Computed values

According to PET-OMat-S (machine-learned potential), Ga2TlLa3Mg3 (space group P-6) has an incompressibility of 47 GPa. At the HSEsol level, Au3NbSeS3 (space group R3m) shows a calculated band gap of 1.26 eV. At the PBE level, the (110) surface of zinc-blende GaSb (space group F-43m) (8.6 Å film) (remark: doubtful: it includes the strain energy of another functional's geometry) shows a surface energy σ of 0.42 J/m². According to EAM (force field), face-centered cubic Co has a cell volume per atom of 11.2 Å^3/atom. In experiments on it, the volume is 11.13 Å³/atom (diffraction).